rhombohedral Al2Co3 (No. 166)
functional: MACE-MPA-0 (machine-learned potential)
softest optical mode frequency at q = 0 (negative if unstable): 95.56 1/cm

GaAl2N2As (P3m1), +1.5% biaxial strain in the (10-10) plane
functional: HSE
density of states within about 0.4 eV of the Fermi energy: 0.086 states/eV per atom

InO (P41212)
functional: GGA-PBEsol
electron effective mass: 0.62 mₑ

keatite (silica) (No. 96), +3.6% shear deformation between [001] and [110]
functional: SOGGA11
remark: doubtful
directional harmonic mean hole mass ⟨1/m_h*⟩⁻¹: 3.566 mₑ

orthorhombic silicon monotelluride (SiTe) (No. 36), Cmc21 symmetry before relaxation
functional: rev-vdW-DF2
atomic volume: 28 A^3/atom

γ-glycine (C2H5NO2), 2 GPa
functional: DD-r2SCANH
computed lowest direct bandgap: 9.408 eV
observed: C2H5NO2 (P31) at ambient pressure: optical gap 4.86 eV (UV-vis transmission)

triclinic C2H6N10S2 (No. 2), 4.5 GPa
functional: mBEEF
computed band gap: 2.1 eV

rhombohedral NiCo3 (No. 166), (0001) biaxial strain, ε = -1.5%
functional: MACE-MPA-0 (machine-learned potential)
atomic volume: 11 A^3/atom

rhombohedral In2LaCsCl6 (No. 146)
functional: AM05
atomic volume: 38 A^3/atom

hexagonal Ni7Mn (No. 187)
functional: r²SCAN
D_calc: 8.857 g cm⁻³
mean nearest-neighbour (NN) spacing: 2.456 Å
lattice parameter a: 4.990 Å
c-axis length: 4.050 Å
mean bond length between the Mn site and its 12 nearest neighbours: 2.502 Å

tetragonal ZrHf2GeO8 (No. 121)
functional: MACE-MPA-0 (machine-learned potential)
E_f: -3.2 eV/atom

tetragonal Ba5Sb2OSe (No. 123)
functional: r²SCAN
Hill shear modulus: 21.91 GPa
isotropic Young's modulus in the Voigt–Reuss–Hill (VRH) scheme: 54.81 GPa
elastic constant C11: 70.82 GPa
elastic constant C12: 19.47 GPa
elastic constant C13: 20.12 GPa

FeCo3Pt (P21/m), -0.75% biaxial strain in the (001) plane
functional: GGA-PBEsol
lattice parameter a: 5.633 Å
unit cell dimension b: 3.570 Å
c-axis length: 5.759 Å
D_calc: 12.27 g cm⁻³
mean nearest-neighbour (NN) spacing: 2.431 Å
minimum distance from Co to its nearest neighbors: 2.392 Å

tetragonal PbIr2B2 (No. 139)
functional: GGA-PBEsol
computed band gap: 0.0 eV

rhombohedral Fe7Nb6 (No. 166), 4 GPa
functional: HSE
density of states within about 0.4 eV of the Fermi energy: 0.600 states/eV per atom
spin polarization near the Fermi level: 23.51 %
maximum site-projected spin moment: 2.904 Bohr magnetons

hexagonal BaHTeI (No. 186)
functional: LDA
remark: doubtful: it relaxed to a cell whose proportions differ from the given one's by over 8%
E_f: -1.3 eV/atom